DFT results

As measured, Ca2CdAs2 (Cm) has a band gap of 1.0 eV (UV/vis absorption).
Task: estimate the HSE06 result for Ca2CdAs2 (Cm).
Answer: calculated electronic band gap 1.38 eV

Q: What does HSE06 with spin-orbit coupling where it matters, averaged at 300 K, over all directions give for MgHgCd2Se4 (I-42m)?
A: The average hole effective mass (HSE06) is 0.80 m_0.

Task: estimate the r²SCAN result for LiSr2Nb3O10 (I-4m2).
Answer: mean atomic volume 13.4 Å³ per atom

Q: What does a hydrogen-like model (on r2SCAN+rVV10's band mass) give for a Tl_i center in InSiTe3 (P-31m) (remark: a hydrogen-like estimate)?
A: The HSE06 donor charge transition level below the conduction band minimum is 0.02 eV and the depth of the deepest CTL from the closest band edge (HSE06 hybrid functional) is 0.02 eV.

Q: What does r2SCAN+U give for Lu7HfW8O32 (P1)?
A: The shear modulus is 77 GPa and the Young's modulus of elasticity is 202 GPa.

Task: estimate the r²SCAN result for PtSnO4 (I4_1md).
Answer: ion-clamped dielectric constant (r²SCAN) 6.49

Task: estimate the r2SCAN+U result for Ca3V5O12 (R-3c).
Answer: bulk modulus B 134 GPa

Task: estimate the r²SCAN result for Heusler ScCu2Ga (Fm-3m).
Answer: bulk modulus B 119 GPa

Q: What does QSGW give for K2Pt3SnSe6 (P-3m1)?
A: The QSGW direct band gap is 2.69 eV.

Q: What does r²SCAN give for PrNi (Cmcm) (remark: another defect is cheaper)?
A: The minimum site-exchange energy of two unlike atoms is 3.40 eV.

Task: estimate the r2SCAN+rVV10 result for the (11-4) surface of HgGa4As4S (Cm).
Answer: ionisation energy I at the semilocal level 5.25 eV and χ (semilocal DFT) 4.35 eV

Q: What does r²SCAN give for the MgBe2Te3 (100) surface (Cmc2_1)?
A: The specific surface energy is 0.31 J m⁻².

Task: estimate the r2SCAN with the RPA's correction result for a V_N^{0} center in Sc3ZrN4 (Pm-3m).
Answer: formation energy of a neutral N vacancy including the random phase approximation correction 4.21 eV

As measured, Li3TaO4 (alloy, Fm-3m) has a smallest direct gap of 4.95 eV (diffuse reflectance).
Task: estimate the HSE06 result for trilithium tantalate (P2/c).
Answer: calculated E_g^dir 6.18 eV

Task: estimate the BEEF-vdW, on RPBE's structures result for the Cu3AsSe2S2 (101) surface (C2).
Answer: ΔE_OH* (BEEF-vdW) 0.50 eV, ΔE_OOH* (BEEF-vdW) 3.79 eV and ΔE(*OH) − ΔE(*OOH) from DFT with BEEF-vdW -3.29 eV

Measurements on Bi2Te1.5S1.5 (alloy, R-3m) find a band gap of 0.2 eV (ARPES at 10-80 K).
Q: What does G0W0 from r2SCAN give for Bi4Te3S3 (R3m) (start: r²SCAN)?
A: The minimum direct G0W0 band gap (r2SCAN starting point) is 0.78 eV and the lowest direct bandgap relative to the fundamental bandgap (one-shot GW from r2SCAN) is 0.00 eV.

Task: estimate the the study of a defect (r2SCAN, against HSE06's band edges, with one trapped carrier's self-interaction removed) result for a Na_i center in wolframite-type gallium orthotantalate.
Answer: defect formation energy at mid-gap under the most favorable growth conditions 2.14 eV and energy to form the interstitial from its elemental reservoir at a mid-gap Fermi level 0.18 eV

Task: estimate the r²SCAN result for TcCuAl2 (P4/mmm).
Answer: transport spin polarisation P_t (negative for minority spin) 0.00 %, lowest Drude plasma frequency in any crystal direction 5.02 eV, ω_p (maximum over directions) 5.08 eV, bulk resistivity times mean free path, ρ_0λ 13.4 10⁻¹⁶ Ω m², resistivity–mean free path product along the most favorable axis 12.9 10⁻¹⁶ Ω m² and ρλ figure of merit along the least favorable axis 14.7 10⁻¹⁶ Ω m²

Task: estimate the r²SCAN result for the Ti4TaV (010) surface (C2/m).
Answer: specific surface energy 2.08 J m⁻²

Task: estimate the r²SCAN result for Li2NiO2 (Immm).
Answer: mass density 3.77 g cm⁻³, decomposition energy ΔE_d (compound minus competing phases) -27 meV atom⁻¹ and E_coh per atom 4.38 eV per atom

Q: What does r2SCAN+rVV10 give for MgInAlTe4 (I-4)?
A: The mass density is 4.79 g cm⁻³, the decomposition energy ΔE_d (compound minus competing phases) is -2 meV atom⁻¹ and the E_coh per atom is 3.25 eV per atom.

Q: What does r²SCAN give for strontium silicofluoride (R-3)?
A: The shear modulus is 12 GPa and the Young's modulus of elasticity is 28 GPa.

Q: What does r2SCAN+U give for Al2WO6 (P4_2/mnm)?
A: The mass density is 6.40 g cm⁻³ and the decomposition energy ΔE_d (compound minus competing phases) is 4 meV atom⁻¹.

Task: estimate the r²SCAN result for the La16CuSi11 (112) surface (P-4).
Answer: specific surface energy 0.95 J m⁻²